First-principles data

## layered LiNbO2, -2.4% strain applied along the [0001] axis
GGA-PBE results
average volume per atom: 10 Å³/atom
experiment: unstrained LiNbO2 (P63/mmc): volume = 9.66 Å³/atom (diffraction)

## PdPt5Ge3 in Amm2, orthorhombic, under an applied pressure of 4 GPa
PET-MAD-S 1.6 (machine-learned potential) results
average volume per atom: 15 Å³/atom

## LiScNi2O4 in P4/mmm
GGA-PBE results
average volume per atom: 10 Å³/atom

## HfMoN2 in P-3m1, trigonal, +1.5% strain applied along the [1-100] axis
PET-OMAD-S (machine-learned potential) results
average volume per atom: 11 Å³/atom

## PtNi3GeSi3 in Pm, monoclinic, (001) in-plane biaxial strain of +1%
GGA-PBEsol results
average volume per atom: 13 Å³/atom

## ReMoO6 in P4/mmm, tetragonal, under an applied pressure of 7.5 GPa
GGA-PBEsol results
average volume per atom: 13 Å³/atom

## HfV2TiO8 in Pm, monoclinic, under an applied pressure of 8 GPa
r2SCAN meta-GGA results
average volume per atom: 10 Å³/atom

## cubic perovskite BaMoO3 in Pm-3m, at 2 GPa
PET-MAD-S 1.6 (machine-learned potential) results
average volume per atom: 13 Å³/atom

## Sn3PtS8 in R-3m, rhombohedral, (0001) in-plane biaxial strain of +1.6%
vdW-DF results
average volume per atom: 26 Å³/atom

## W3MoGeSi7 in Pm, monoclinic, (010) in-plane biaxial strain of -3%
r2SCAN meta-GGA results
average volume per atom: 13 Å³/atom

## SnGeSeTe in R3m, -1% biaxial strain in the (11-20) plane
PET-OMat-S (machine-learned potential) results
average volume per atom: 28 Å³/atom

## TaMoSn2S8 in Pmm2, orthorhombic, (010) in-plane biaxial strain of -0.5%
PBE+D3(BJ) results
average volume per atom: 20 Å³/atom

## cubic HfO2 in Fm-3m
r2SCAN meta-GGA results
average volume per atom: 11 Å³/atom
experiment: volume = 11.15 Å³/atom (diffraction)

## InSn in Pm-3m
r2SCAN meta-GGA results
average volume per atom: 27 Å³/atom

## BaAl2HfO6 in P4/mmm, tetragonal
DFT-LDA results
average volume per atom: 10 Å³/atom

## Sr2ZrSnO6 in I4/m, tetragonal
LDA+U results
average volume per atom: 13 Å³/atom

## Cd4SSe2Te in Cm, monoclinic, -2% strain applied along the [010] axis
GGA-PBE results
average volume per atom: 30 Å³/atom

## InGaSb2 in P3m1, trigonal, -3% strain applied along the [11-20] axis
GGA-PBE results
average volume per atom: 33 Å³/atom

## Ba2La2CdO6 in I4/mmm, tetragonal
GGA-PBEsol results
average volume per atom: 18 Å³/atom

## NaCrTeS4 in P2/m, -3% uniaxial strain along [010]
GGA-PBE results
average volume per atom: 23 Å³/atom

## BaIr2P2 in I4/mmm, tetragonal
r2SCAN meta-GGA results
average volume per atom: 20 Å³/atom
experiment: volume = 19.58 Å³/atom (diffraction)

## reidite (ZrSiO4)
rigid-ion Morse (force field) results
average volume per atom: 10 Å³/atom
experiment: volume = 9.81 Å³/atom (diffraction)

## rutile-type RuO2, (001) in-plane biaxial strain of -1.2%
GFN1-xTB (tight binding) results
average volume per atom: 10 Å³/atom
experiment: unstrained RuO2 (P42/mnm): volume = 10.45 Å³/atom (diffraction)

## In5Ga3Te8 in C2, -0.8% biaxial strain in the (100) plane
PET-OMAD-S (machine-learned potential) results
average volume per atom: 29 Å³/atom

## InGa2N3 in Cm, -3% biaxial strain in the (001) plane
GFN1-xTB (tight binding) results
average volume per atom: 14 Å³/atom

## ZnGa2 in P4/mmm, tetragonal
DFT-LDA results
average volume per atom: 16 Å³/atom

## CuAu-I ordered InGaAs2
r2SCAN meta-GGA results
average volume per atom: 26 Å³/atom

## Cd3S2Se in P3m1, -2% biaxial strain in the (10-10) plane
Stillinger-Weber (force field) results
average volume per atom: 25 Å³/atom

## FePt3Ni2 in P2/m, monoclinic
PET-OMat-S (machine-learned potential) results
average volume per atom: 13 Å³/atom

## Cd4GeSiO8 in P3m1, trigonal
PBEsol+D3(BJ) results
average volume per atom: 13 Å³/atom

## GaScO3 in R-3, rhombohedral
PET-OMat-S (machine-learned potential) results
average volume per atom: 11 Å³/atom

## Mo3ReS8 in Pmm2, orthorhombic, (010) in-plane biaxial strain of -2%
GFN1-xTB (tight binding) results
remark: doubtful: it relaxed to a cell whose proportions differ from the given one's by over 8%
average volume per atom: 17 Å³/atom